DFT results

- Cu₄In₃GaO₈ (P2/m), at a pressure of 6 GPa: PBEsol a-axis length 5.491 Å, unit-cell parameter b 3.158 Å, length of lattice vector c 11.49 Å, D_calc 6.639 g cm⁻³, ⟨dNN⟩ 1.885 Å, distance from gallium to the closest atom in its first coordination shell 1.971 Å
- Al4TiC4 (P-3m1): PBE a-axis length 3.300 Å, length of lattice vector c 21.62 Å, D_calc 3.321 g cm⁻³, ⟨dNN⟩ 2.020 Å
- calcite-type GaBO₃, (0001) biaxial strain, ε = +1%: PBEsol a-axis length 4.636 Å, length of lattice vector c 14.06 Å, D_calc 4.892 g cm⁻³, ⟨dNN⟩ 1.511 Å, distance from oxygen to the closest atom in its first coordination shell 1.387 Å, d_max from O to its first coordination shell 1.387 Å [experiment: unstrained GaBO3 (R-3c): a = 4.566, c = 14.176 Å (single crystal, 100 K, single-crystal X-ray diffraction)]
- TlCrOF₃ (P2₁): PBE+U a-axis length 5.214 Å, unit-cell parameter b 5.212 Å, length of lattice vector c 6.808 Å, angle between the a and c axes of the conventional cell 90.40 °
- Li2PtGa (F-43m): PBEsol a-axis length 6.021 Å, D_calc 8.482 g cm⁻³, ⟨dNN⟩ 2.607 Å [experiment: a = 6.069 Å (diffraction)]
- Ba₂HfO₄ (I4/mmm), under uniaxial strain of -1% in the [001] direction: PBEsol a-axis length 4.154 Å, length of lattice vector c 13.31 Å, D_calc 7.481 g cm⁻³, ⟨dNN⟩ 2.232 Å, distance from oxygen to the closest atom in its first coordination shell 2.077 Å, d_max from O to its first coordination shell 2.082 Å
- ZrO₂ (P4₂/nmc): LDA a-axis length 3.556 Å, length of lattice vector c 5.109 Å, D_calc 6.334 g cm⁻³ [experiment: a = 3.599, c = 5.159 Å (powder X-ray diffraction), density = 6.09 g/cm³ (tetragonal, ceramic, Y2O3-stabilised)]
- SrCaCd₄Sb₄ (P3̄m1): PBEsol a-axis length 4.673 Å, length of lattice vector c 15.23 Å, D_calc 6.137 g cm⁻³, ⟨dNN⟩ 2.946 Å, distance from calcium to the closest atom in its first coordination shell 3.218 Å, d_max from Ca to its first coordination shell 3.218 Å
- ScFeGe (P6̄2m), in the ferromagnetic phase: PBE a-axis length 6.480 Å, length of lattice vector c 3.966 Å, D_calc 5.990 g cm⁻³, ⟨dNN⟩ 2.583 Å [experiment: ScFeGe (P-62m): a = 6.547 Å]
- InGaAl₄N₆ (P3m1), at a pressure of 5 GPa: PBEsol a-axis length 3.158 Å, length of lattice vector c 15.44 Å, D_calc 4.689 g cm⁻³, ⟨dNN⟩ 1.899 Å, distance from nitrogen to the closest atom in its first coordination shell 1.858 Å, d_max from N to its first coordination shell 2.049 Å
- TiNb₃Co₈ (P4̄m2), (001) biaxial strain, ε = -1.5%: PBE a-axis length 4.672 Å, length of lattice vector c 6.805 Å, D_calc 8.923 g cm⁻³, ⟨dNN⟩ 2.466 Å, distance from titanium to the closest atom in its first coordination shell 2.742 Å, d_max from Ti to its first coordination shell 2.874 Å
- RbAlSiO₄ (P6₃): PBE a-axis length 5.338 Å, length of lattice vector c 8.896 Å, D_calc 3.094 g cm⁻³, ⟨dNN⟩ 1.861 Å [experiment: RbAlSiO4 (Pna21): density = 3.14 g/cm³]
- Pb₂MnSb₆O₁₈ (R3m): PBE+U a-axis length 10.51 Å, length of lattice vector c 11.21 Å
- Fe₂Co₃Ni₃ (Pmmm), (001) biaxial strain, ε = +4.5%: PBE a-axis length 3.679 Å, unit-cell parameter b 3.701 Å, length of lattice vector c 6.751 Å, D_calc 8.392 g cm⁻³, ⟨dNN⟩ 2.491 Å, distance from nickel to the closest atom in its first coordination shell 2.484 Å
- NaAgSe (P4/nmm): PBEsol a-axis length 4.199 Å, length of lattice vector c 7.199 Å, D_calc 5.491 g cm⁻³, ⟨dNN⟩ 2.826 Å
- LaTi₂BiO₆ (R32): r2SCAN a-axis length 5.694 Å, length of lattice vector c 13.06 Å, D_calc 7.328 g cm⁻³, ⟨dNN⟩ 2.092 Å, distance from lanthanum to the closest atom in its first coordination shell 2.435 Å, d_max from La to its first coordination shell 2.758 Å